Task: estimate the DFT (PBEsol) result for AlCuZn2 (P63/mmc) (remark: without LO-TO splitting).
Answer: highest phonon wavenumber at q = 0 (without LO–TO splitting) 296 cm^-1

Q: What does r2SCAN meta-GGA give for SrLaAu2P2 (P-3m1) (-1.2% uniaxial strain along [11-20]) (remark: without LO-TO splitting)?
A: The highest phonon wavenumber at q = 0 (without LO–TO splitting) is 250 cm^-1.

Task: estimate the DFT (PBEsol) result for tetragonal ordered AlP0.8As0.2 (I-4) (at 1 gigapascals) (remark: without LO-TO splitting).
Answer: highest phonon wavenumber at q = 0 (without LO–TO splitting) 438 cm^-1

Q: What does r2SCAN meta-GGA give for trigonal SnGeSi (P3m1) (+1% equibiaxial strain in (0001)) (remark: without LO-TO splitting)?
A: The highest phonon wavenumber at q = 0 (without LO–TO splitting) is 452 cm^-1.

Q: What does r2SCAN meta-GGA give for InPd (P63/mmc) (on the lattice of InCu) (remark: without LO-TO splitting)?
A: The highest phonon wavenumber at q = 0 (without LO–TO splitting) is 356 cm^-1.

Task: estimate the r2SCAN meta-GGA result for hexagonal TiS (P-6m2) (remark: without LO-TO splitting).
Answer: highest phonon wavenumber at q = 0 (without LO–TO splitting) 377 cm^-1

Task: estimate the optB88-vdW result for RuB (P-6m2) (+2% biaxial strain in the (10-10) plane) (remark: without LO-TO splitting).
Answer: highest phonon wavenumber at q = 0 (without LO–TO splitting) 491 cm^-1

Q: What does HISS give for cubic LiCu3TiS4 (P-43m) (remark: without LO-TO splitting)?
A: The highest phonon wavenumber at q = 0 (without LO–TO splitting) is 452 cm^-1.

Task: estimate the r2SCAN meta-GGA result for monoclinic GaAl3P3Sb (Cm) (remark: without LO-TO splitting).
Answer: highest phonon wavenumber at q = 0 (without LO–TO splitting) 423 cm^-1

Q: What does HSE06 hybrid DFT give for delafossite PdCoO2 (uniaxial ε_[1-100] = +1.5%, ε_⊥ = 0) (remark: without LO-TO splitting)?
A: The highest phonon wavenumber at q = 0 (without LO–TO splitting) is 744 cm^-1.
Experiment gives unstrained PdCoO2 (delafossite, R-3m) a highest zone-centre phonon of 730 cm⁻¹ (single crystal).

Q: What does DFT-LDA give for tetragonal VRu2Zn (P4/mmm) (remark: doubtful: the differences between the cells may be largely numerical noise or rounding; without LO-TO splitting)?
A: The highest phonon wavenumber at q = 0 (without LO–TO splitting) is 264 cm^-1.

Q: What does PET-OMat-S (machine-learned potential) give for tetragonal V5Co (P4/mmm) (remark: without LO-TO splitting)?
A: The highest phonon wavenumber at q = 0 (without LO–TO splitting) is 291 cm^-1.

Task: estimate the DFT (PBEsol) result for MoPd4 (R-3m) (remark: without LO-TO splitting).
Answer: highest phonon wavenumber at q = 0 (without LO–TO splitting) 246 cm^-1

Q: What does SevenNet-0 (machine-learned potential) give for hexagonal Zr2ZnC (P63/mmc) (remark: without LO-TO splitting)?
A: The highest phonon wavenumber at q = 0 (without LO–TO splitting) is 498 cm^-1.

Q: What does MACE-MPA-0 (machine-learned potential) give for ZnLaYAl (F-43m) (remark: without LO-TO splitting)?
A: The highest phonon wavenumber at q = 0 (without LO–TO splitting) is 197 cm^-1.

Q: What does HSE06 hybrid DFT give for Cr3Si-type Ti3Pt (at 3 gigapascals) (remark: without LO-TO splitting)?
A: The highest phonon wavenumber at q = 0 (without LO–TO splitting) is 313 cm^-1.

Task: estimate the DFT (PBEsol) result for tetragonal K2BaS2 (I4/mmm) (remark: without LO-TO splitting).
Answer: highest phonon wavenumber at q = 0 (without LO–TO splitting) 242 cm^-1

Q: What does r2SCAN meta-GGA give for ZrScRh10 (C2/m) (-2.25% uniaxial strain along [100]) (remark: without LO-TO splitting)?
A: The highest phonon wavenumber at q = 0 (without LO–TO splitting) is 254 cm^-1.

Task: estimate the PET-OMat-S (machine-learned potential) result for rhombohedral Sc4Au3In (R-3m) (remark: without LO-TO splitting).
Answer: highest phonon wavenumber at q = 0 (without LO–TO splitting) 208 cm^-1

Q: What does HSE06 hybrid DFT give for orthorhombic WAg3 (Pmmm) (remark: without LO-TO splitting)?
A: The highest phonon wavenumber at q = 0 (without LO–TO splitting) is 178 cm^-1.

Task: estimate the PET-OMAD-S (machine-learned potential) result for orthorhombic Zr2VB4 (Immm) (constrained to the Ta2VB4 lattice) (remark: without LO-TO splitting).
Answer: highest phonon wavenumber at q = 0 (without LO–TO splitting) 1051 cm^-1

Q: What does PET-OMat-S (machine-learned potential) give for cubic NiCu4Sn (F-43m) (constrained to the AuCu4Sn lattice) (remark: without LO-TO splitting)?
A: The highest phonon wavenumber at q = 0 (without LO–TO splitting) is 298 cm^-1.

Q: What does DFT (PBEsol) give for tetragonal LaSi2NbO8 (I-4m2) (remark: without LO-TO splitting)?
A: The highest phonon wavenumber at q = 0 (without LO–TO splitting) is 1026 cm^-1.

Task: estimate the r2SCAN meta-GGA result for Y3GaAl2N6 (P3m1) (remark: without LO-TO splitting).
Answer: highest phonon wavenumber at q = 0 (without LO–TO splitting) 806 cm^-1